Computed values

DFT-HSE06 run on Na3Ca3AlAs4 (space group P63mc) finished: formation energy per atom = -1.0 eV/atom
HSE06+D3 run on C7H4OClF (space group P21/c, monoclinic) finished: formation energy per atom = -0.3 eV/atom
DFT-r2SCAN run on Pd2Se (space group Pnma, orthorhombic) finished: formation energy per atom = -0.2 eV/atom
DFT-r2SCAN run on Li2SO4·H2O (space group P21, monoclinic) finished: formation energy per atom = -1.7 eV/atom [measured: formation enthalpy -1736 kJ/mol for Li2H2SO5, or -1.799 eV/atom (298.15 K, National Bureau of Standards evaluation of thermochemical measurements)]
DFT-r2SCAN run on ZnK4P2 (space group R-3m, rhombohedral) finished: formation energy per atom = -0.5 eV/atom
DFT-HSE06 run on Ni5O6 (space group C2/m, monoclinic) finished: formation energy per atom = -1.3 eV/atom
DFT-r2SCAN run on magnesite (MgCO3) (space group R-3c, rhombohedral) finished: formation energy per atom = -2.2 eV/atom [measured: formation enthalpy -1096 kJ/mol (trigonal)]
DFT-r2SCAN run on BaGe7P12 (space group R-3, rhombohedral) finished: formation energy per atom = -0.2 eV/atom
r2SCAN+U run on Lu2Mn2O7 (space group Fd-3m) finished: formation energy per atom = -2.9 eV/atom
DFT-r2SCAN run on WC-type HfS finished: formation energy per atom = -1.7 eV/atom
DFT-r2SCAN run on LiNi2Ir (space group Cmmm) finished: formation energy per atom = -0.1 eV/atom
DFT-r2SCAN run on antiperovskite MgCo3C (space group Pm-3m) finished: formation energy per atom = 0.1 eV/atom
DFT-r2SCAN run on 8H-SiC (space group P63mc) finished: formation energy per atom = -0.3 eV/atom [measured: SiC (cubic, beta, F-43m): formation enthalpy -65.3 kJ/mol (298.15 K)]
r2SCAN+U run on MoVAlO7 (space group Pnma, orthorhombic) finished: formation energy per atom = -2.4 eV/atom
DFT-r2SCAN run on V2Cr2C3 (space group C2/m) finished: formation energy per atom = -0.3 eV/atom
DFT-r2SCAN run on Pt2DySi2 (space group I4/mmm, tetragonal) finished: formation energy per atom = -1.1 eV/atom
DFT-r2SCAN run on NaCl-type HgPo finished: formation energy per atom = 0.0 eV/atom
DFT-r2SCAN run on Ga2FeHf6 (space group P-62m, hexagonal) finished: formation energy per atom = -0.3 eV/atom
DFT-r2SCAN run on Os3Ti (space group P63/mmc, hexagonal), spin-paired calculation finished: formation energy per atom = -0.1 eV/atom
DFT-r2SCAN run on MoTiGe (space group Pnma, orthorhombic) finished: formation energy per atom = -0.5 eV/atom
DFT-r2SCAN run on InMg2CuSe4 (space group Cm, monoclinic) finished: formation energy per atom = -1.0 eV/atom
DFT-r2SCAN run on Zn3Fe2 (space group I4/mmm, tetragonal) finished: formation energy per atom = 0.0 eV/atom
r2SCAN+rVV10 run on V5Ge (space group P42/mmc, tetragonal) finished: formation energy per atom = -0.3 eV/atom
DFT-r2SCAN run on SnPd2Ba (space group Pnma, orthorhombic), spin-paired calculation finished: formation energy per atom = -0.7 eV/atom